1. Cu2Cs3Br5 (space group Pnma, #62): r²SCAN+rVV10 B/G 2.15, compressional wave velocity 2.40 km/s, transverse wave speed cT 1.28 km/s, mean acoustic wave velocity 1.43 km/s, Debye temperature θD 131 K, glass limit of κ_lat 0.26 W m⁻¹ K⁻¹
2. URb2O2S2 (space group C2/m, #12): r²SCAN+rVV10 B/G 2.21, compressional wave velocity 3.27 km/s, transverse wave speed cT 1.74 km/s, mean acoustic wave velocity 1.94 km/s, Debye temperature θD 199 K, glass limit of κ_lat 0.45 W m⁻¹ K⁻¹
3. Ti2CuIn (space group I4/mmm): r2SCAN (remark: metallic, and in good metals electrons carry most of the heat) B/G 2.05, compressional wave velocity 5.32 km/s, transverse wave speed cT 2.89 km/s, mean acoustic wave velocity 3.23 km/s, Debye temperature θD 376 K, glass limit of κ_lat 0.95 W m⁻¹ K⁻¹
4. ZnIrRhCa2 (space group Imm2, #44): r2SCAN (remark: metallic, and in good metals electrons carry most of the heat) B/G 2.45, compressional wave velocity 4.31 km/s, transverse wave speed cT 2.22 km/s, mean acoustic wave velocity 2.48 km/s, Debye temperature θD 271 K, glass limit of κ_lat 0.65 W m⁻¹ K⁻¹
5. Fe3Na5F14 (space group P21/c, #14): r²SCAN+U B/G 1.67, compressional wave velocity 4.86 km/s, transverse wave speed cT 2.81 km/s, mean acoustic wave velocity 3.11 km/s, Debye temperature θD 398 K, glass limit of κ_lat 1.1 W m⁻¹ K⁻¹
6. Ru2NbIn (space group Fm-3m): r2SCAN B/G 2.07, compressional wave velocity 5.96 km/s, transverse wave speed cT 3.23 km/s, mean acoustic wave velocity 3.61 km/s, Debye temperature θD 427 K, glass limit of κ_lat 1.1 W m⁻¹ K⁻¹
7. Pd2La2Se (space group R-3m, #166): r²SCAN+rVV10 (remark: metallic, and in good metals electrons carry most of the heat) B/G 3.16, compressional wave velocity 3.83 km/s, transverse wave speed cT 1.81 km/s, mean acoustic wave velocity 2.03 km/s, Debye temperature θD 205 K, glass limit of κ_lat 0.48 W m⁻¹ K⁻¹
8. Mn5VSi2 (space group R-3m, #166): r2SCAN (remark: metallic, and in good metals electrons carry most of the heat) B/G 1.77, compressional wave velocity 7.50 km/s, transverse wave speed cT 4.26 km/s, mean acoustic wave velocity 4.73 km/s, Debye temperature θD 630 K, glass limit of κ_lat 1.8 W m⁻¹ K⁻¹
9. gallium bismuthide (space group P21/m, #11): r²SCAN+rVV10 (remark: metallic, and in good metals electrons carry most of the heat) B/G 7.25, compressional wave velocity 2.61 km/s, transverse wave speed cT 0.89 km/s, mean acoustic wave velocity 1.01 km/s, Debye temperature θD 102 K, glass limit of κ_lat 0.28 W m⁻¹ K⁻¹
10. Ga3AgLa3 (space group C2/m, #12): r2SCAN (remark: metallic, and in good metals electrons carry most of the heat) B/G 2.07, compressional wave velocity 3.65 km/s, transverse wave speed cT 1.98 km/s, mean acoustic wave velocity 2.21 km/s, Debye temperature θD 221 K, glass limit of κ_lat 0.48 W m⁻¹ K⁻¹
11. barium iron niobate (space group P-3m1, #164): r²SCAN+U B/G 1.94, compressional wave velocity 6.23 km/s, transverse wave speed cT 3.45 km/s, mean acoustic wave velocity 3.84 km/s, Debye temperature θD 476 K, glass limit of κ_lat 1.3 W m⁻¹ K⁻¹
12. Gd2Zn(SO4)2(TeO3)2 (space group P-1): r2SCAN B/G 1.72, compressional wave velocity 4.07 km/s, transverse wave speed cT 2.33 km/s, mean acoustic wave velocity 2.59 km/s, Debye temperature θD 320 K, glass limit of κ_lat 0.84 W m⁻¹ K⁻¹
13. Ca2HfVO6 (space group P21/c): r²SCAN+U B/G 1.86, compressional wave velocity 7.36 km/s, transverse wave speed cT 4.12 km/s, mean acoustic wave velocity 4.58 km/s, Debye temperature θD 601 K, glass limit of κ_lat 1.7 W m⁻¹ K⁻¹
14. Hf2ON2 (space group P1, #1): r2SCAN B/G 2.07, compressional wave velocity 5.94 km/s, transverse wave speed cT 3.22 km/s, mean acoustic wave velocity 3.59 km/s, Debye temperature θD 458 K, glass limit of κ_lat 1.3 W m⁻¹ K⁻¹
15. silver bismuth selenide (space group Fdd2, #43): r²SCAN+rVV10 B/G 2.64, compressional wave velocity 2.98 km/s, transverse wave speed cT 1.49 km/s, mean acoustic wave velocity 1.68 km/s, Debye temperature θD 171 K, glass limit of κ_lat 0.39 W m⁻¹ K⁻¹ [experiment: AgBiSe2 (alloy, Fm-3m): longitudinal speed of sound = 2.889 km/s (ultrasonic measurement), transverse speed of sound = 1.459 km/s (ultrasonic measurement), mean speed of sound = 1.636 km/s (Debye average of measured ultrasonic speeds)]
16. MnCeCsO3 (space group Cmcm, #63): r²SCAN+U B/G 2.66, compressional wave velocity 3.59 km/s, transverse wave speed cT 1.79 km/s, mean acoustic wave velocity 2.01 km/s, Debye temperature θD 220 K, glass limit of κ_lat 0.54 W m⁻¹ K⁻¹